formula; space group; theory; result; experiment
PbHfO3; R3c; HSE06; calculated energy band gap 4.02 eV; PbHfO3 (perovskite, Pbam): band gap 3.4 eV (optical measurement)
Y7O6F9; Pc; r2SCAN; "density 5.08 g cm⁻³; ΔE vs. competing phases 12 meV per atom; E_coh 6.68 eV atom⁻¹"; -